DFT results

crystal & symmetry & system & theory & computed band gap [eV] & measured \\
\hline
Ta$_{2}$Co & I4/mcm, No. 140 & - & HSE06 & 0.0 & band gap 0 eV (C16, a metal, no gap) \\
Ni3In & P63/mmc & - & HLE17 & 0.0 & band gap 0 eV (a metal, no gap) \\
KLaO$_{2}$ & R3m, No. 160 & - & mBJ & 5.0 & - \\
ordered Cs$_{0.5}$Rb$_{1.5}$Te & P$\bar{4}$m2, No. 115 & - & WC & 1.9 & - \\
Li$_{5}$TlO$_{4}$ & P2/m, No. 10 & - & HSE06 & 3.3 & - \\
Y$_{2}$VCu$_{3}$ & R$\bar{3}$m, No. 166 & - & HSE12s & 0.0 & - \\
BeCd$_{3}$Te$_{4}$ & P3m1, No. 156 & - & SCAN0 & 2.6 & - \\
HgGa2S2Se2 & C2 & at 3 GPa & DD-RSH-CAM & 2.6 & - \\
Ga$_{2}$AlPSb$_{2}$ & P3m1, No. 156 & -1% biaxial strain in the (10-10) plane & SCAN & 0.0 & - \\
BaWSe$_{4}$ & I4$_{1}$/amd, No. 141 & +1% biaxial strain in the (001) plane & DD-RSH-CAM & 2.3 & - \\
BaPbSn2F8 & Imm2 & - & HSE06 & 4.6 & - \\
KSrSb & F$\bar{4}$3m, No. 216 & - & RS-DDH & 2.1 & - \\
In$_{2}$Ga$_{6}$Se$_{7}$S & P3m1, No. 156 & -0.5% biaxial strain in the (0001) plane & r2SCAN-L & 1.1 & - \\
Hg$_{2}$Cd$_{2}$Se$_{3}$Te & Pm, No. 6 & -1.5% biaxial strain in the (100) plane & r²SCAN & 0.0 & - \\
BaMgPF & P4/nmm, No. 129 & on the lattice of BaMgAsF & HSE06 & 2.5 & - \\
SiC$_{2}$As$_{4}$ & Pn$\bar{3}$m, No. 224 & - & LDA & 0.0 & - \\
ordered Sn$_{0.5}$Ge$_{0.5}$S & Pm, No. 6 & - & CAM-B3LYP & 2.7 & - \\
Rb2In2PbSn & P4mm & +5.4% shear strain between [001] and [110] & HISS & 0.0 & - \\
Sn$_{3}$InO & Pm$\bar{3}$m, No. 221 & - & HSE06 & 0.0 & - \\
Ga$_{2}$B$_{2}$N$_{2}$SbAs & Cm, No. 8 & - & BLYP & 0.0 & - \\
SrPtCu & P$\bar{6}$m2, No. 187 & - & HSE06 & 0.0 & - \\
K$_{2}$TeCl$_{4}$ & I4/mmm, No. 139 & - & PBE0 & 3.8 & - \\
Au7Sn & Fm-3m & on the lattice of Pt7Sn & HSE12s & 0.0 & - \\
AgCu$_{5}$ & P4/mmm, No. 123 & -0.75% uniaxial strain along [110] & HSE06 & 0.0 & - \\
Ba$_{4}$Ge$_{3}$O$_{10}$ & I4/mmm, No. 139 & +0.75% uniaxial strain along [110] & HSE06 & 2.1 & - \\
Mn2FeNi & Pmm2 & - & HSE06 & 0.0 & - \\
AgGaSTe & I2$_{1}$2$_{1}$2$_{1}$, No. 24 & on the lattice of AgInSTe & r2SCAN-L & 0.5 & - \\
normal spinel Mg2SnO4 & Fd-3m & - & sX-LDA & 3.5 & - \\
Ti$_{3}$B$_{2}$ & P4/mbm, No. 127 & - & HSE06 & 0.0 & - \\
FrAu$_{3}$Se$_{2}$ & C2/m, No. 12 & - & HSE06 & 2.4 & - \\
La$_{2}$PtAl$_{3}$ & R$\bar{3}$m, No. 166 & - & r²SCAN & 0.0 & - \\
Re$_{2}$S$_{2}$SeTe & P3m1, No. 156 & - & HSE06 & 0.0 & - \\